First-principles data

## B2 RuAl in Pm-3m
r2SCAN meta-GGA results
volume: 13.3 Å^3/atom
lab value: volume 13.39 Å³/atom (diffraction)

## zinc-blende CdTe
mBJ results
effective mass of electrons: 0.14 m_0
lab value: electron mass 0.11 m_e (zincblende, 300 K)

## Mo in Im-3m, at 2.5 GPa
DFT (PBEsol) results
C44: 109.2 GPa
Poisson's ratio (Hill): 0.308
longitudinal wave velocity of the polycrystalline aggregate: 6.641 km/s
transverse wave speed cT in a polycrystalline solid: 3.497 km/s
Debye temperature (elastic): 470.4 K
lab value: Mo (Im-3m) at ambient pressure: longitudinal speed of sound 6250 m/s (298 K), transverse speed of sound 3.35 km/s (polycrystal, 295 K), Debye temperature 450 K (compiled low-temperature limit); Mo (bcc, Im-3m) at ambient pressure: C44 108.9 GPa (single crystal, listed beside 0 K calculations), Poisson's ratio 0.293 (298 K)

## ZrNi2Sn in #225
DFT (PBEsol) results
density of states within about 0.2 eV of the Fermi energy: 0.574 states/eV per atom
⟨vF⟩: 3.774 10⁵ m/s
Poisson's ratio (Hill): 0.355
longitudinal wave velocity of the polycrystalline aggregate: 5.118 km/s
transverse wave speed cT in a polycrystalline solid: 2.426 km/s
Debye temperature (elastic): 328.7 K
lab value: Debye temperature 318 K (calorimetric, low-temperature specific heat)

## antiperovskite Ca3NSb
PBE+D4 results
effective mass of electrons: 0.14 m_0

## CaGaSnH in #156
DFT (PBEsol) results
volume: 19.6 Å^3/atom
lab value: volume 20.68 Å³/atom (diffraction)

## cuprite Cu2O, at 10 gigapascals
DFT (PBEsol) results
volume: 11.8 Å^3/atom
lab value: Cu2O (Pn-3m) at ambient pressure: volume 12.96 Å³/atom (diffraction)

## α-Ta2C in P-3m1, at 9 GPa
DFT (PBEsol) results
ρ0λ along c: 19.73 10⁻¹⁶ Ω m²

## BaMg2Sb2 in #164
GW (G0W0@PBE) results
calculated band gap: 1.44 eV

## vacancy-ordered double perovskite Cs2TeI6, (001) biaxial strain, ε = +2.4%
SevenNet-l3i5 (machine-learned potential) results
volume: 50.3 Å^3/atom

## wurtzite SiC, (0001) biaxial strain, ε = +1%
PBE0@PBE results
calculated band gap: 3.93 eV
lab value: unstrained SiC (2H, P63mc): band gap 3.2 eV

## cubic BAs, (110) biaxial strain, ε = +2.4%
MACE-MPA-0 (machine-learned potential) results
strain-induced change in total energy: 15.66 meV per atom
mean biaxial stress (tension positive): 7.453 GPa

## Y2C in #166, (0001) biaxial strain, ε = +1.5%
DFT-LDA results
volume: 22.1 Å^3/atom
lab value: unstrained Y2C (R-3m): volume 22.71 Å³/atom (diffraction)

## antiperovskite Sr3NSb in Pm-3m
PBE0 results
calculated band gap: 1.63 eV
lab value: optical gap 1.15 eV (at an unstated temperature, by diffuse reflectance, on a powder)

## VFe2Al in #225
r2SCAN meta-GGA results
calculated smallest direct gap: 0.472 eV

## fluorite-type SrCl2 in Fm-3m, at 1.5 GPa
DFT (PBEsol) results
G_Hill: 16.05 GPa
Hill-averaged Young's modulus: 43.04 GPa
C11: 81.79 GPa
C12: 26.71 GPa
C44: 11.01 GPa
lab value: SrCl2 (Fm-3m) at ambient pressure: C11 70.2 GPa (195 K, ultrasonic pulse echo), C12 16.4 GPa, C44 9.72 GPa; SrCl2 (fluorite, Fm-3m) at ambient pressure: shear modulus 14.41 GPa (298 K, Hill average of single-crystal constants, Brillouin scattering elastic constants)

## CaF2-type NiSi2, [001], [110] shear strain component = +1.5%
DFT (PBEsol) results
density of states within about 0.2 eV of the Fermi energy: 0.297 states/eV per atom
⟨vF⟩: 6.487 10⁵ m/s
orientationally averaged unscreened plasma frequency: 5.511 eV
ρ0λ averaged over transport directions: 13.01 10⁻¹⁶ Ω m²
strain-induced change in total energy: 0.674 meV per atom
τ: 1.143 GPa
lab value: unstrained NiSi2 (Fm-3m): plasma energy 4.6 eV

## ordered Hf0.75Zr0.25N in #187
r2SCAN meta-GGA results
remark: without LO-TO splitting
highest phonon wavenumber at q = 0 (without LO–TO splitting): 645 cm⁻¹

## AgAuSn2 in P-3m1
MACE-MPA-0 (machine-learned potential) results
volume: 24.1 Å^3/atom

## tetragonal rutile SnO2, (001) biaxial strain, ε = -3%
DFT (PBEsol) results
calculated band gap: 1.20 eV
lab value: SnO2 (P42/mnm): band gap 3.6 eV (n-type)

## CuAl in P2/m, on the lattice of AgAl
r2SCAN meta-GGA results
mean nearest-neighbour distance: 2.738 Å
mean Cu-site bond distance (CN = 12): 2.850 Å

## Li2PtAl in F-43m
DFT (PBEsol) results
density of states within about 0.2 eV of the Fermi energy: 0.338 states/eV per atom
⟨vF⟩: 8.659 10⁵ m/s
G_Hill: 41.08 GPa
Hill-averaged Young's modulus: 107.2 GPa
C11: 118.5 GPa
C12: 78.41 GPa

## PtCu in #187
LDA (VWN) results
ρ0λ along c: 12.41 10⁻¹⁶ Ω m²

## wurtzite ZnO in P63mc
GW (G0W0@PBE) results
calculated band gap: 1.86 eV
lab value: band gap 3.2 eV (300 K)